* trigonal InGaAlP3 [P3m1], (11-20) surface plane, 7.9 Å film: WC EA 4.2 eV
* orthorhombic MnFeCo [Fmm2], (100) surface plane, 5.5 Å film: PBE magnetic moment 2.2 μ_B/atom
* tetragonal Nb5Ge3 [I4/mcm], Bi on the Ge site (9-fold site), 8.33% Bi: PBE unit-cell parameter a 6.751 angstrom, lattice parameter c 12.14 angstrom, ⟨dNN⟩ (dopant site, 9-fold coordination) 2.812 angstrom, lattice volume change on a per-atom basis 2.165 %
* tetragonal GeSi3O8 [P-4], neutral Si vacancy (site 1 of 2), 24-atom cell: PBEsol average outward displacement of the defect's nearest neighbors -0.190 angstrom, maximum host-atom displacement Δr_max 0.547 angstrom
* rhombohedral yttrium sesquioxide [R-3c]: PBE average volume per atom 15 Å³ per atom [observed: Y2O3 (Ia-3): volume = 14.89 Å³/atom (diffraction)]
* trigonal W2MoO9 [P-3m1]: optB88-vdW E_f -2.3 eV atom⁻¹
* elemental tin, (110)-oriented slab, about 10 Å thick, with Ge for the outermost Sn: PBEsol vacuum work function 4.6 eV
* tetragonal zinc orthosilicate [I-42d], (110) surface plane, 7.5 Å film: PBEsol surface energy per unit area 1.0 J/m²
* tungsten silicide, (0001)-oriented slab, about 9 Å thick: PBE vacuum work function 4.2 eV
* diamond (carbon), (111) surface plane, 10.3 Å film, hydrogen-capped: PBEsol+D3 VBM depth below vacuum 3.5 eV
* rhombohedral CdFeO2 [R-3m], neutral Cd vacancy, 28-atom cell: PBE average outward displacement of the defect's nearest neighbors 0.126 angstrom, maximum host-atom displacement Δr_max 0.133 angstrom
* trigonal In4Ga2As5Sb [P3m1], Si on the As site (site 1 of 5), 6.67% Si: PBE unit-cell parameter a 4.324 angstrom, lattice parameter c 21.15 angstrom, ⟨dNN⟩ (dopant site, 4-fold coordination) 2.541 angstrom, lattice volume change on a per-atom basis -0.243 %
* trigonal Hf3CN2 [P-3m1], Zr on the Hf site (next to 6 N), under +0.8% of biaxial strain in the (0001) plane ({111} on the underlying cubic axes), 16.7% Zr: PBE density of states N(E) averaged over approximately EF ± 0.4 eV 0.274 states/eV per atom
* W4Mo2Ir3Ag3 [Pm], neutral Ag-on-Ir antisite (next to 2 Ag, 2 Ir, 4 Mo and 4 W), 24-atom cell, from the pure elements: PET-OMat-S (machine-learned potential) E_form 1.9 eV
* rhombohedral MoSeTe [R3m], ultrathin sheet, 3 layers: rVV10 (remark: doubtful) EA 5.5 eV
* C15 NbCr2, neutral Cr vacancy, 24-atom cell, Nb-rich: PET-OMat-S (machine-learned potential) E_form 2.5 eV
* trigonal Cs3KPt2C4 [P3m1]: PBE average volume per atom 29 Å³ per atom
* cubic La4Ag8Mg3In [Pm-3m]: PET-MAD-S 1.6 (machine-learned potential) Hill shear modulus 3.34 GPa, E_Hill 9.83 GPa, highest Γ-point phonon frequency of the simulation cell 165.1 cm^-1, ΔH_mix relative to LaAg2In (Fm-3m) and LaAg2Mg (Fm-3m) -0.961 meV atom⁻¹, Poisson's ratio (Hill) 0.472, longitudinal wave speed cL in a polycrystal 2.991 km s⁻¹
* rhombohedral Bi4SbAs3 [R3m]: RPBE+D3 density of states N(E) averaged over approximately EF ± 0.4 eV 0.149 states/eV per atom
* CaAgP [P-62m], (10-10) surface, 6.0 Å film: PBEsol nearest-neighbor distance averaged over all atoms 2.651 angstrom, slab thickness d between the centres of the outermost atoms 4.886 angstrom, closest atom–atom distance 2.538 angstrom
* hexagonal LaAuGe [P6_3mc], (11-20) surface plane, 9.0 Å film: PBEsol nearest-neighbor distance averaged over all atoms 2.718 angstrom, slab thickness d between the centres of the outermost atoms 7.031 angstrom, closest atom–atom distance 2.585 angstrom
* Cd3ZnS4 [P-43m], neutral Cd interstitial, 32-atom cell: HSE06@PBE theoretical largest Eg near the Fermi energy 1.377 eV, theoretical E_gap (HOMO-LUMO) 1.377 eV
* monoclinic In2Ga4AsSb5 [Pm]: r2SCAN+SOC density of states N(E) averaged over approximately EF ± 0.4 eV 0.047 states/eV per atom
* rutile ruthenia, (100) surface plane, 6.7 Å film: PBE vacuum work function 5.7 eV [observed: RuO2 (tetragonal, P42/mnm): work function = 5.2 eV]